Task: estimate the PET-OMat-S (machine-learned potential) result for ilmenite-type zinc metasilicate (No. 148).
Answer: volume 9 Å³/atom
In experiments on ZnSiO3 (C2/c), the volume is 11.05 Å³/atom (diffraction).

Task: estimate the DFT-r2SCAN result for Ti4Mo3 (No. 8).
Answer: volume 16 Å³/atom

Task: estimate the rev-vdW-DF2 result for Bi3SbSeTe5 (No. 6).
Answer: volume 33 Å³/atom

Task: estimate the DFT-PBEsol result for beta-manganese monoboride.
Answer: volume 8 Å³/atom
As measured, it has a volume of 8.59 Å³/atom (300 K, diffraction).